DFT results

Sc2Ni2Se7 (Fd-3m) | revTPSS | DOS within ~0.4 eV of E_F: 0.398 states/eV per atom
Mg2GdAg (I4/mmm), external pressure of 4.5 GPa | PBEsol+U+SOC | DOS within ~0.4 eV of E_F: 0.419 states/eV per atom | largest single-site spin moment (m_max): 7.011 Bohr magnetons | largest absolute orbital contribution to an atom's magnetic moment: 0.011 Bohr magnetons
LaWO4 (I41/a) | optPBE-vdW (remark: doubtful: the average over energy may be far from the value at the Fermi level itself, and can even change the other way) | DOS within ~0.4 eV of E_F: 0.533 states/eV per atom
Ta12Os3Ru (I4/mmm) | r²SCAN | DOS within ~0.4 eV of E_F: 0.454 states/eV per atom
Rh2O3(II)-type iron(III) oxide, under biaxial strain of -2.25% in the (100) plane | vdW-DF2 | DOS within ~0.4 eV of E_F: 1.240 states/eV per atom | spin polarization around the Fermi energy: -26.17 % | largest single-site spin moment (m_max): 3.362 Bohr magnetons [observed: unstrained Fe2O3 (α, corundum, R-3c): ordered moment = 5 μB (for Fe)]
HfZrSbAs (P-3m1) | DFT-LDA | DOS within ~0.4 eV of E_F: 0.306 states/eV per atom
TaV3Co4Ge4 (Cm) | r²SCAN | DOS within ~0.4 eV of E_F: 0.706 states/eV per atom | total-energy difference E − E(ordered Pm): 3.375 meV/atom
CoAu3In3Sn (Pmm2), AFM, alternating (010) planes | GGA-PBEsol | DOS within ~0.4 eV of E_F: 0.562 states/eV per atom | largest single-site spin moment (m_max): 0.638 Bohr magnetons | energy relative to the ferromagnetically initialized state: 3.05 meV per Co atom
UPd2Si2 (I4/mmm), under biaxial strain of +1.2% in the (001) plane | r²SCAN | DOS within ~0.4 eV of E_F: 0.925 states/eV per atom | largest single-site spin moment (m_max): 2.464 Bohr magnetons | total energy per atom referenced to zero strain: 2.494 meV/atom | avg. in-plane stress (+ = tension): 2.013 GPa [observed: unstrained UPd2Si2 (I4/mmm): ordered moment = 2.3 μB (for U)]
Hf2NbSnS8 (P2/m), +2% axial strain along [001] at fixed cross-section | rVV10 | DOS within ~0.4 eV of E_F: 0.275 states/eV per atom | total energy per atom referenced to zero strain: 2.879 meV/atom | longitudinal stress in uniaxial tension (+) or compression (−): 2.077 GPa
AgNi8CuSn2 (P3m1) | GGA-PBEsol | DOS within ~0.4 eV of E_F: 1.128 states/eV per atom
HfZrW2Se2Te6 (Pm) | rev-vdW-DF2 | DOS within ~0.4 eV of E_F: 0.626 states/eV per atom